Calculated properties

We ran HSE on CoSO4 (space group Cmcm) (at 3 GPa) and found that its theoretical Eg is 4.67 eV.
We ran HSE on In₅PAs₄ (space group I4̄m2, tetragonal) and found that its theoretical Eg is 0.30 eV.
When CuInS₂ (space group C2/m, monoclinic) is calculated with LDA (VWN), the density of states within about 0.2 eV of the Fermi energy is 0.315 states/eV per atom and the ⟨vF⟩ is 4.086 10⁵ m/s.
We ran r²SCAN on TaCr₃Si₄ (space group R3, rhombohedral) and found that its E_f is -0.12 eV per atom.
When BaSrTi₂O₆ (space group Cm, monoclinic) is calculated with GGA-PBEsol, the electron band mass is 0.77 m_0.
When B2 CuTi (space group Pm-3m) is calculated with GGA-PBE, the average volume per atom is 14.6 Å3/atom. In experiments on CuTi (P4/mmm), the volume is 14.08 Å³/atom (diffraction).
When double perovskite Rb₂NaInF₆ is calculated with rSCAN, the theoretical direct band gap is 6.444 eV.
We ran AM05 on Na₄SSe (space group P4/mmm, tetragonal) (ε_biax = -1% in the (001) plane) and found that its electron band mass is 0.27 m_0.
We ran BLYP on InGa₃P₂As₂ (space group Pmm2, orthorhombic) (+1% equibiaxial strain in (001), other strain components zero) and found that its theoretical direct band gap is 0.525 eV.
We ran r²SCAN on ScGaZnO₄ (space group R3m, rhombohedral) (at the lattice parameters of InGaZnO₄) and found that its electron band mass is 0.35 m_0.
We ran GGA-PBEsol on orthorhombic La₂Ti₂O₇ (space group Cmc2₁, orthorhombic) (ε_biax = +3% in the (001) plane) and found that its electron band mass is 1.19 m_0.
When InB₂PAs₂ (space group P3m1, trigonal) is calculated with MACE-MPA-0 (machine-learned potential), the polycrystalline shear modulus in the Voigt-Reuss-Hill approximation is 28.91 GPa, the polycrystalline Young's modulus (Hill) is 77.52 GPa, the elastic modulus C11 is 121.1 GPa, the elastic modulus C12 is 37.20 GPa, the elastic modulus C13 is 74.10 GPa and the elastic modulus C33 is 140.4 GPa.
When Ge3Si3N8 (space group P-6) (+1.5% biaxial strain in the (0001) plane) is calculated with PET-OMat-S+D3(BJ) (machine-learned potential), the average volume per atom is 11.7 Å3/atom.
We ran GGA-PBEsol on zinc-blende ZnS (space group F-43m) and found that its density ρ is 4.226 g/cc, its average nearest-neighbor distance ⟨dNN⟩ is 2.317 Å, its cell parameter a is 5.350 Å and its average nearest-neighbor distance at the 4-coordinate S site is 2.317 Å. Experimentally, it has a density of 4080 kg/m³ (polycrystal, standard CVD) and a = 5.406 Å (zincblende).
We ran PBE+D3 on Sn₄Se₅S₃ (space group Cm, monoclinic) (+0.5% [100] uniaxial strain) (remark: doubtful) and found that its hole eff. mass (directional harmonic avg.) is 0.736 m_0.
We ran SCAN on YbMg₂SbBi (space group P3m1, trigonal) (-1.5% [0001] uniaxial strain) (remark: 4f levels left out) and found that its hole eff. mass (directional harmonic avg.) is 0.189 m_0, its strain energy per atom is 1.176 meV per atom and its applied uniaxial stress (σ > 0 for tension) is -0.944 GPa.
When Ba₂SrHf₃O₉ (space group P3̄m1, trigonal) is calculated with SevenNet-l3i5 (machine-learned potential), the bulk modulus B is 160 GPa.
When BaGeO₃ (space group Amm2, orthorhombic) is calculated with AM05, the average volume per atom is 14.2 Å3/atom.
When K2NiF4-type Sr₂CrO₄ is calculated with PET-OMat-S (machine-learned potential), the average volume per atom is 13.4 Å3/atom. Measurements on Sr2CrO4 (Pna21) find a volume of 14.80 Å³/atom (diffraction).
When NiCuAl₂ (space group P4/mmm, tetragonal) is calculated with GGA-PBEsol, the bulk modulus B is 153 GPa.
We ran SevenNet-0 (machine-learned potential) on AuGaSn2O6 (space group R3) and found that its bulk modulus B is 133 GPa.
When Cd₃MnTe₄ (space group Pmm2, orthorhombic) (ε_biax = +3% in the (001) plane) is calculated with r²SCAN, the hole eff. mass (directional harmonic avg.) is 0.302 m_0, the maximum site-projected spin moment is 4.417 Bohr magnetons, the strain energy per atom is 7.071 meV per atom and the average of the two in-plane principal stresses (tension taken as positive) is 1.082 GPa.
We ran PET-MAD-S 1.6 (machine-learned potential) on Zn₄Se₃Te (space group Cm, monoclinic) (remark: without LO-TO splitting) and found that its ω_max(Γ) is 212 cm⁻¹.
We ran GGA-PBEsol on Y₂ScInN₄ (space group P4mm, tetragonal) and found that its cell parameter a is 3.352 Å, its cell parameter along the c axis is 9.389 Å, its density ρ is 6.195 g/cc and its average nearest-neighbor distance ⟨dNN⟩ is 2.277 Å.
We ran GGA-PBE on AuScZn₂ (space group Fm3̄m, cubic) and found that its density ρ is 9.333 g/cc, its average nearest-neighbor distance ⟨dNN⟩ is 2.782 Å, its cell parameter a is 6.425 Å and its average nearest-neighbor distance at the 8-coordinate Sc site is 2.782 Å.
When a sheet of ReSSe is calculated with LDA, the E_f is -0.36 eV per atom.
We ran SevenNet-0 (machine-learned potential) on Sr₂TiPbO₆ (space group P4/mmm, tetragonal) and found that its average volume per atom is 14.0 Å3/atom.
When SbVBr₈ (space group P2, monoclinic) (ε_biax = -1.5% in the (010) plane) is calculated with r²SCAN, the theoretical direct band gap is 0.257 eV.
When wurtzite MnN (ε_biax = +1% in the (0001) plane) is calculated with GGA-PBEsol, the strain along the (0001) plane normal is -1.095 %.
When Pb2ZrTiO6 (space group I4mm) is calculated with GGA-PBE, the average volume per atom is 14.6 Å3/atom.
When Se (space group P3121) (+2% uniaxial strain along [0001], other dimensions held) is calculated with PBE+D3(BJ), the lowest optical phonon frequency at Γ (imaginary shown as negative) is 121.0 cm⁻¹.
We ran revPBE on VFeC (space group P3m1, trigonal) (+1.6% [0001] uniaxial strain) and found that its average volume per atom is 10.5 Å3/atom.